Simulation summary

At the GW (G0W0@PBE) level, B3 zinc monoxide (P = 3 GPa) shows a theoretical bandgap energy of 1.87 eV. Measurements on ZnO (zinc blende, F-43m) at ambient pressure find a band gap of 3.27 eV. According to PBEsol, B1 common salt has a theoretical bandgap energy of 5.02 eV. Measurements on NaCl (Fm-3m) find a band gap of 8.75 eV (at an uncertain temperature). At the HSE06@PBE level, lanthanum oxide chloride (LaOCl) (#129) (P = 1.5 GPa) shows a theoretical bandgap energy of 6.08 eV. According to PBEsol, ScGaAl2N4 (P-42m) has a theoretical bandgap energy of 2.96 eV. At the LDA (VWN) level, ScAu2 (#139) shows a theoretical bandgap energy of 0.00 eV. At the PBE level, hcp Zn (P63/mmc) (at 4 GPa) shows a theoretical bandgap energy of 0.00 eV. When Zn (P63/mmc) at ambient pressure is measured, the band gap is 0 eV (a metal, no gap). At the WC level, Sn2GeSi (#115) (+3.6% biaxial (001) strain at constant perpendicular cell length) shows a theoretical bandgap energy of 0.00 eV. At the PBEsol level, marcasite FeTe2 (Pnnm) shows a theoretical bandgap energy of 0.00 eV. In the lab, it shows a band gap of 0.35 eV (electrical transport). According to GW (G0W0@PBE), Li2O (Fm-3m) (at 5 GPa) has a theoretical bandgap energy of 7.57 eV. In the lab, Li2O (Fm-3m) at ambient pressure shows a band gap of 8.0 eV (single crystal). According to WC, TiSiC2 (#156) has a theoretical bandgap energy of 1.03 eV. At the LAK level, WMo3 (#123) shows a theoretical bandgap energy of 0.00 eV. According to PBE, lithium zirconium nitride (Li2ZrN2) (#164) has a theoretical bandgap energy of 1.77 eV. At the PBE level, osbornite (titanium(III) nitride) (uniaxial strain ε = +2% along [111]) shows a theoretical bandgap energy of 0.00 eV. In the lab, unstrained TiN (rock-salt (B1), Fm-3m) shows a band gap of 0 eV (a metal, no gap). According to PBEsol, Na2Te (Fm-3m) has a theoretical bandgap energy of 2.03 eV. At the HSE06@PBE level, beta-cristobalite-type germanium(IV) oxide (#122) shows a theoretical bandgap energy of 5.64 eV. In experiments on GeO2 (rutile, P42/mnm), the band gap is 4.68 eV (10 K, optical absorption). According to PBE, B3 beryllium monosulfide (uniaxial strain ε = +3% along [111]) has a theoretical bandgap energy of 3.10 eV. As measured, unstrained BeS (F-43m) has a band gap of 5.5 eV. At the HSE06@PBE level, Sr2GaTaO6 (I4/m) shows a theoretical bandgap energy of 6.04 eV. According to GLLB-SC, strontium acetylide (SrC2) (#139) (cell parameters taken from CaC2) has a theoretical bandgap energy of 2.70 eV. According to HSE06@PBE, PbAs2O6 (P-31m) (on the lattice of HgAs2O6) has a theoretical bandgap energy of 2.87 eV. At the HSE06@PBE level, SnSi3O8 (#71) shows a theoretical bandgap energy of 5.58 eV. According to HSE06@PBE, tetragonal calcium dicarbide has a theoretical bandgap energy of 2.61 eV. According to HSE06, zinc-blende ZnS (F-43m) (+2% biaxial strain in the (001) plane) has a theoretical bandgap energy of 3.32 eV. In experiments on unstrained ZnS (sphalerite, F-43m), the band gap is 3.6 eV (at Γ). According to RPBE, antifluorite dipotassium monosulfide has a theoretical bandgap energy of 2.80 eV. According to PBE, ScInN2 (#156) has a theoretical bandgap energy of 1.37 eV.